Simulation summary

Task: estimate the r2SCAN+rVV10 result for EuTe2 (I4/mmm) (remark: the magnetic order is undecided).
Answer: highest magnetic moment on any atom 6.67 μB, saturation magnetic polarisation J_s 0.81 T, magnitude of the spin polarisation P at the Fermi energy 76 % and FM stabilisation energy against the most favourable competing order 1 meV per magnetic atom

Q: What does r2SCAN+U give for Ni2F5 (Cmmm)?
A: The highest magnetic moment on any atom is 1.43 μB, the saturation magnetic polarisation J_s is 0.00 T, the magnitude of the spin polarisation P at the Fermi energy is 0.0 % and the FM stabilisation energy against the most favourable competing order is -10 meV per magnetic atom.

Task: estimate the HSE06 result for MnNi2O4 (Cmmm).
Answer: highest magnetic moment on any atom 2.64 μB, saturation magnetic polarisation J_s 0.49 T and FM stabilisation energy against the most favourable competing order -67 meV per magnetic atom

Q: What does r2SCAN give for Co2Ge2Sc (I4/mmm) (remark: the magnetic order is undecided)?
A: The highest magnetic moment on any atom is 0.54 μB, the saturation magnetic polarisation J_s is 0.00 T, the magnitude of the spin polarisation P at the Fermi energy is 0.0 % and the FM stabilisation energy against the most favourable competing order is -2 meV per magnetic atom.

Task: estimate the r2SCAN+rVV10 result for As4FeGa3 (P-4m2).
Answer: highest magnetic moment on any atom 3.32 μB, saturation magnetic polarisation J_s 0.00 T and FM stabilisation energy against the most favourable competing order -392 meV per magnetic atom

Measurements on Mn2O3 (Pbca) find an ordered moment of 3.1 μB (for Mn, 2 K, neutron powder diffraction).
Task: estimate the r2SCAN result for Mn2O3 (R-3).
Answer: highest magnetic moment on any atom 3.91 μB, saturation magnetic polarisation J_s 0.00 T and FM stabilisation energy against the most favourable competing order -80 meV per magnetic atom

Task: estimate the r2SCAN result for Be3Pd2Sc (P6/mmm) (remark: the magnetic order is undecided).
Answer: highest magnetic moment on any atom 0.11 μB, saturation magnetic polarisation J_s 0.06 T and magnitude of the spin polarisation P at the Fermi energy 0.0 %

Task: estimate the r2SCAN+rVV10 result for BaO6Ti3 (C2/m) (remark: the magnetic order is undecided).
Answer: highest magnetic moment on any atom 0.40 μB, saturation magnetic polarisation J_s 0.00 T and FM stabilisation energy against the most favourable competing order -1 meV per magnetic atom

In experiments on Fe0.75Rh0.25 (alloy), the saturation moment per atom is 2.39 μB (0 K).
Q: What does r2SCAN give for Fe3Rh (Fm-3m)?
A: The highest magnetic moment on any atom is 3.12 μB, the saturation magnetic polarisation J_s is 2.22 T, the magnitude of the spin polarisation P at the Fermi energy is 36 % and the FM stabilisation energy against the most favourable competing order is 173 meV per magnetic atom.

When Co2MnAl (Fm-3m) is measured, the saturation magnetisation is 0.988 T (bulk).
Q: What does r2SCAN give for Co2MnAl (Fm-3m)?
A: The highest magnetic moment on any atom is 2.86 μB, the saturation magnetic polarisation J_s is 1.06 T, the magnitude of the spin polarisation P at the Fermi energy is 37 % and the FM stabilisation energy against the most favourable competing order is 40 meV per magnetic atom.

Q: What does r2SCAN give for AlSiS4 (I-4)?
A: The highest magnetic moment on any atom is 0.14 μB, the saturation magnetic polarisation J_s is 0.09 T, the magnitude of the spin polarisation P at the Fermi energy is 99 % and the FM stabilisation energy against the most favourable competing order is 15 meV per magnetic atom.

Task: estimate the r2SCAN+U result for CoF5Li3 (P-1) (remark: the magnetic order is undecided).
Answer: highest magnetic moment on any atom 2.62 μB, saturation magnetic polarisation J_s 0.39 T and FM stabilisation energy against the most favourable competing order 0.0 meV per magnetic atom

In experiments on TlCrS2 (phase not stated), the saturation moment per atom is 0.497 μB (powder, 3 K).
Task: estimate the r2SCAN+rVV10 result for TlCrS2 (R-3m) (remark: the magnetic order is undecided).
Answer: highest magnetic moment on any atom 2.82 μB, saturation magnetic polarisation J_s 0.43 T and FM stabilisation energy against the most favourable competing order 2 meV per magnetic atom

Q: What does r2SCAN+rVV10 give for Cl6CrCs2Sn (I4/mmm) (remark: the magnetic order is undecided)?
A: The highest magnetic moment on any atom is 3.44 μB, the saturation magnetic polarisation J_s is 0.16 T and the FM stabilisation energy against the most favourable competing order is 2 meV per magnetic atom.

Task: estimate the r2SCAN result for Fe2Th (Fd-3m).
Answer: highest magnetic moment on any atom 2.52 μB, saturation magnetic polarisation J_s 0.84 T, magnitude of the spin polarisation P at the Fermi energy 27 % and FM stabilisation energy against the most favourable competing order 10 meV per magnetic atom

Q: What does r2SCAN+U give for K2NaVF6 (Fm-3m) (remark: the magnetic order is undecided)?
A: The highest magnetic moment on any atom is 1.53 μB, the saturation magnetic polarisation J_s is 0.16 T and the FM stabilisation energy against the most favourable competing order is 0.0 meV per magnetic atom.